DFT results

KFe₂BiAs (#107), biaxial ε∥ = +0.75%, (100) plane / DFT (PBEsol) / lattice parameter c 16.89 angstrom / theoretical density 6.793 g cm⁻³ / mean distance to the closest neighbouring atom 2.607 angstrom / minimum first-shell coordination distance d_min of Fe 2.367 angstrom / longest Fe bond length in the first coordination shell 2.683 angstrom / out-of-plane strain ε⊥ for the (100) orientation -1.823 %
CoNiAs₂ (#164), [112̄0] axis strained uniaxially by -1.6% / PW91 / electronic density of states near the Fermi level (within about 0.2 eV) 0.673 states/eV per atom / mean Fermi speed 4.339 10⁵ m/s
LaYAl₂O₆ (#164) / GW (G₀W₀@PBE) / calculated electronic band gap 5.24 eV
Ga₂CS (#156), biaxially strained by +3.6% in the (101̄0) plane, cell otherwise fixed / DFT-LDA / energy difference ΔE with respect to the unstrained lattice 25.38 meV atom⁻¹ / mean in-plane normal stress in the tension-positive convention 6.571 GPa
hawleyite (CdS) / B3PW91 / calculated minimum direct band gap 2.336 eV; vs experiment: band gap = 2.5 eV (β, zincblende)
Hf₃GeO₈ (#65) / r2SCAN meta-GGA / theoretical density 9.927 g cm⁻³ / mean distance to the closest neighbouring atom 2.122 angstrom / lattice constant a 7.054 angstrom / unit-cell parameter b 9.955 angstrom / lattice parameter c 3.507 angstrom / average distance from the Ge site to its 8 nearest neighbors 2.106 angstrom
wurtzite CdTe (P63mc) / r2SCAN meta-GGA / average volume per atom 35.3 A^3/atom; vs experiment: CdTe (F-43m): volume = 34.01 Å³/atom (diffraction)
InGaSb₂ (#156) / DFT (PBE) / average volume per atom 33.2 A^3/atom